Calculated properties

Formula & Symmetry & System & Theory & Remark & Result & observed \\
\hline
tetragonal ordered Hg0.5Zn0.5Te & P-4m2 & - & evGW@r2SCAN & - & calculated smallest direct gap 0.954 eV & - \\
cubic YNi4In & F-43m & - & PBEsol+SOC & - & density of states within about 0.2 eV of the Fermi level 0.691 states/eV per atom & - \\
CsRb3Pt2H4 & Amm2 & - & HSE & - & density 5.259 g/cm³; mean distance to the nearest neighbour 2.214 Å; lattice constant a 6.199 Å; lattice constant b 6.207 Å; lattice constant c 12.86 Å; mean distance from Rb to its 5 nearest neighbours 3.091 Å & - \\
hexagonal Mo4AlSnC2 & P-6m2 & - & PET-OMAD-S (machine-learned potential) & - & volume 13.8 Å³ per atom & - \\
monoclinic YHOSe & P21/m & (001) in-plane biaxial strain of -4.5%, no out-of-plane cell relaxation & WC & - & energy relative to the unstrained cell 40.61 meV/atom; mean in-plane stress, positive in tension -9.626 GPa & - \\
NbMo2 & P4/mmm & - & r²SCAN & doubtful & density of states within about 0.2 eV of the Fermi level 0.470 states/eV per atom & - \\
orthorhombic MgCuPtZn3 & Amm2 & - & DFT-LDA & doubtful: it includes the strain energy of another functional's geometry & energy of mixing from MgPt2Zn3 and MgCu2Zn3 in the P6/mmm structure -25.81 meV/atom & - \\
Ta2TiCo9 & P-3m1 & +3% biaxial strain in the (0001) plane & GGA-PBEsol & without LO-TO splitting & top optical phonon 285 cm⁻¹ & - \\
monoclinic CsRb5OTe2 & Cm & - & r2SCAN+D3(BJ)-ATM & doubtful & hole mass (harmonic mean over directions) 5.442 m_e & - \\
hexagonal V4AuSnC2 & P-6m2 & - & GGA-PBEsol & - & density of states within about 0.2 eV of the Fermi level 0.634 states/eV per atom; shear modulus (Hill average) 91.00 GPa; Young's modulus (Hill average) 235.6 GPa; elastic constant C11 311.4 GPa; elastic constant C12 126.4 GPa; elastic constant C13 131.5 GPa & - \\
tetragonal FeNiCu2 & P4mm & - & r²SCAN & - & energy of formation 0.03 eV per atom & - \\
monoclinic In4AlGaP2As4 & Cm & under biaxial strain of -0.75% in the (001) plane & PET-MAD-S 1.6+D3(BJ) (machine-learned potential) & without LO-TO splitting & top optical phonon 367 cm⁻¹ & - \\
tetragonal ordered Cs0.5Rb1.5Te & P-4m2 & - & GGA-PBEsol & - & static permittivity 6.1 & - \\
hexagonal AgF (silver monofluoride) & P63/mmc & - & vdW-DF3-opt1 & - & volume 13.8 Å³ per atom & AgF (Fm-3m): volume 14.89 Å³/atom (diffraction) \\
monoclinic NaCrTiS4 & Cm & at p = 2.5 GPa & TPSSh & - & net moment 0.43 μB per atom & - \\
Ta4Au & Fmmm & -3% biaxial strain in the (010) plane, other dimensions held & PET-OMAD-S (machine-learned potential) & - & energy relative to the unstrained cell 43.93 meV/atom; mean in-plane stress, positive in tension -14.53 GPa & - \\
hexagonal Zn3In & P63/mmc & - & r2SCAN+SOC & - & calculated band gap 0.00 eV & - \\
tetragonal RuNiGe & P4/nmm & - & SevenNet-0 (machine-learned potential) & - & volume 13.4 Å³ per atom & - \\
hexagonal Cd2MgS3 & P63mc & - & HSE & - & calculated band gap 2.69 eV & - \\
GaSb (gallium(III) antimonide) & - & - & r²SCAN & - & highest zone-centre vibration of the computed cell 223.1 cm⁻¹ & - \\
cubic LiScIrP & F-43m & - & GGA-PBEsol & without LO-TO splitting & top optical phonon 402 cm⁻¹ & - \\
A15 wolfram & - & under biaxial strain of +1.2% in the (110) plane & r²SCAN & - & density 18.67 g/cm³; mean distance to the nearest neighbour 2.604 Å; shortest distance from W to its first shell of neighbours 2.529 Å; longest distance from W to its first shell of neighbours 3.133 Å; strain normal to the (110) plane -1.022 % & unstrained W (β (A15, Cr3Si type), Pm-3n): density 19.1 g/cm³ (pycnometric) \\
MgHg2S3 & Cc & - & PBE0 & - & calculated band gap 2.24 eV & - \\
trigonal ordered Zn0.25Cd0.75Te & P3m1 & - & GGA-PBEsol & doubtful & mean electronic relative permittivity 8.778; long-wavelength refractive index (mean over directions) 2.963 & - \\